cubic Laves phase ScNi2
functional: r2SCAN
density of states N(E) averaged over approximately E_F ± 0.2 eV: 0.678 states/eV per atom

bcc K
functional: WC
density of states N(E) averaged over approximately E_F ± 0.2 eV: 0.760 states/eV per atom
⟨v_F⟩: 8.162 10⁵ m/s

Pb2HfTaO6 [No. 123]
functional: LDA
density of states N(E) averaged over approximately E_F ± 0.2 eV: 0.332 states/eV per atom

KCuVN2 [No. 115], -1.5% biaxial strain in the (001) plane
functional: LDA
density of states N(E) averaged over approximately E_F ± 0.2 eV: 0.474 states/eV per atom

CoNiCu [No. 8], -3% uniaxial strain along [010]
functional: r2SCAN
density of states N(E) averaged over approximately E_F ± 0.2 eV: 0.861 states/eV per atom
spin polarization around the Fermi energy: -67.00 %
largest atomic spin magnetic moment: 2.023 Bohr magnetons

NbN [P63mc]
functional: PBE
density of states N(E) averaged over approximately E_F ± 0.2 eV: 0.293 states/eV per atom
⟨v_F⟩: 3.101 10⁵ m/s

NbH5 [No. 87]
functional: optB88-vdW
density of states N(E) averaged over approximately E_F ± 0.2 eV: 0.309 states/eV per atom

TiAl [No. 187]
functional: PBE
density of states N(E) averaged over approximately E_F ± 0.2 eV: 1.282 states/eV per atom
⟨v_F⟩: 2.929 10⁵ m/s

Ti2Nb3N5 [No. 166], +1% biaxial strain in the (11-20) plane, other dimensions held
functional: PBE
density of states N(E) averaged over approximately E_F ± 0.2 eV: 0.472 states/eV per atom
ΔE vs. the undeformed cell: 4.361 meV atom⁻¹
avg. in-plane stress (+ = tension): 6.547 GPa

ZrSnTe4, sheet
functional: WC
density of states N(E) averaged over approximately E_F ± 0.2 eV: 0.330 states/eV per atom

Sn2CdZnO4 [P4/mmm]
functional: PBEsol
density of states N(E) averaged over approximately E_F ± 0.2 eV: 0.175 states/eV per atom
Voigt–Reuss–Hill shear modulus: 35.74 GPa
Young's modulus E in the Hill approximation: 97.94 GPa
C11: 183.2 GPa
C12: 95.62 GPa
C13: 95.25 GPa

FeIr6Pt [No. 123]
functional: SCAN
density of states N(E) averaged over approximately E_F ± 0.2 eV: 1.035 states/eV per atom
spin polarization around the Fermi energy: 12.82 %
largest atomic spin magnetic moment: 3.209 Bohr magnetons

CsCl-type AgLi
functional: PBEsol
density of states N(E) averaged over approximately E_F ± 0.2 eV: 0.298 states/eV per atom
⟨v_F⟩: 9.110 10⁵ m/s

MoGaAs [No. 107], -0.8% biaxial strain in the (110) plane
functional: r2SCAN
density of states N(E) averaged over approximately E_F ± 0.2 eV: 0.158 states/eV per atom
⟨v_F⟩: 3.666 10⁵ m/s

CsCl-type TiCo
functional: SCAN
remark: doubtful
density of states N(E) averaged over approximately E_F ± 0.2 eV: 1.435 states/eV per atom
⟨v_F⟩: 3.056 10⁵ m/s

RuCoPdNi [Pmmm], +3% biaxial strain in the (001) plane
functional: PBE
density of states N(E) averaged over approximately E_F ± 0.2 eV: 1.339 states/eV per atom
spin polarization around the Fermi energy: -29.07 %
largest atomic spin magnetic moment: 1.883 Bohr magnetons
ΔE vs. the undeformed cell: 18.62 meV atom⁻¹
avg. in-plane stress (+ = tension): 7.297 GPa

ordered W0.5Mo0.5N [No. 187], +1.2% shear strain between [1-100] and [0001]
functional: PBEsol
density of states N(E) averaged over approximately E_F ± 0.2 eV: 0.429 states/eV per atom
ΔE vs. the undeformed cell: 1.390 meV atom⁻¹
shear stress σ_s: 3.646 GPa

CoPt3Ge2Si2 [No. 6], on the lattice of CoNi3Ge2Si2
functional: WC
density of states N(E) averaged over approximately E_F ± 0.2 eV: 0.233 states/eV per atom

NbWS2Se2, sheet, +1.5% biaxial strain in its plane
functional: PBE
density of states N(E) averaged over approximately E_F ± 0.2 eV: 0.496 states/eV per atom
ΔE vs. the undeformed cell: 4.052 meV atom⁻¹
average in-plane stress σ_2D (+ tensile, − compressive): 1.361 N/m

CoAgAl [I4mm], +1.6% uniaxial strain along [001], other dimensions held
functional: RPBE
remark: doubtful
density of states N(E) averaged over approximately E_F ± 0.2 eV: 0.499 states/eV per atom

PbSi3C3Sn [No. 156], -0.8% biaxial strain in the (0001) plane
functional: optB88-vdW
remark: doubtful: the k-mesh, or the interpolation on it, may be too coarse
density of states N(E) averaged over approximately E_F ± 0.2 eV: 0.196 states/eV per atom

Pb4C3Ge [P-4m2], at 4 GPa
functional: rSCAN
remark: doubtful
density of states N(E) averaged over approximately E_F ± 0.2 eV: 0.173 states/eV per atom

TiAs [No. 225], on the lattice of ZrAs
functional: PBEsol
density of states N(E) averaged over approximately E_F ± 0.2 eV: 0.963 states/eV per atom
⟨v_F⟩: 3.721 10⁵ m/s
Voigt–Reuss–Hill shear modulus: 44.87 GPa
Young's modulus E in the Hill approximation: 107.8 GPa
C11: 138.8 GPa
C12: 20.85 GPa

Hg4Sb [No. 166], at 3 GPa
functional: PBE
density of states N(E) averaged over approximately E_F ± 0.2 eV: 0.366 states/eV per atom

Ti2PtZn [No. 123]
functional: AM05
density of states N(E) averaged over approximately E_F ± 0.2 eV: 0.979 states/eV per atom
⟨v_F⟩: 2.940 10⁵ m/s

AuCo2Sn [No. 187]
functional: PBE
density of states N(E) averaged over approximately E_F ± 0.2 eV: 1.082 states/eV per atom
⟨v_F⟩: 2.510 10⁵ m/s
spin polarization around the Fermi energy: -60.46 %
largest atomic spin magnetic moment: 1.245 Bohr magnetons

Ag3Cu3Al2 [Pm], on the lattice of Ag3Cu3Sn2
functional: PBE
density of states N(E) averaged over approximately E_F ± 0.2 eV: 0.328 states/eV per atom

AlBSb2 [C2/m]
functional: LDA
density of states N(E) averaged over approximately E_F ± 0.2 eV: 0.276 states/eV per atom

FeNiSi4 [No. 166]
functional: PBEsol
density of states N(E) averaged over approximately E_F ± 0.2 eV: 0.406 states/eV per atom

NbO2 [No. 141]
functional: WC
density of states N(E) averaged over approximately E_F ± 0.2 eV: 0.243 states/eV per atom

KMnP [No. 129], +3% biaxial strain in the (001) plane
functional: PW91
remark: not the ground state
density of states N(E) averaged over approximately E_F ± 0.2 eV: 0.847 states/eV per atom
spin polarization around the Fermi energy: -53.75 %
largest atomic spin magnetic moment: 1.646 Bohr magnetons
lab value: unstrained KMnP (P4/nmm): ordered moment 3.96 μB (powder, for Mn, 12 K, neutron diffraction)

Pt4AgAuIn2 [No. 123]
functional: revTPSS
density of states N(E) averaged over approximately E_F ± 0.2 eV: 0.192 states/eV per atom